Simulation summary

With PBEsol, we obtain for Mg6IrRh2Cu3 [C2/m] (remark: without LO-TO splitting) a maximum zone-center phonon frequency (no LO-TO splitting) of 337 1/cm.
Calculations on chalcopyrite InAgSe₂ [I4̄2d, #122] (under uniaxial strain of -3% in the [110] direction) with PBEsol (remark: without LO-TO splitting) yield a maximum zone-center phonon frequency (no LO-TO splitting) of 206 1/cm. When unstrained InAgSe2 (I-42d) is measured, the highest zone-centre phonon is 219 cm⁻¹ (single crystal, polarised far-infrared reflectivity at room temperature).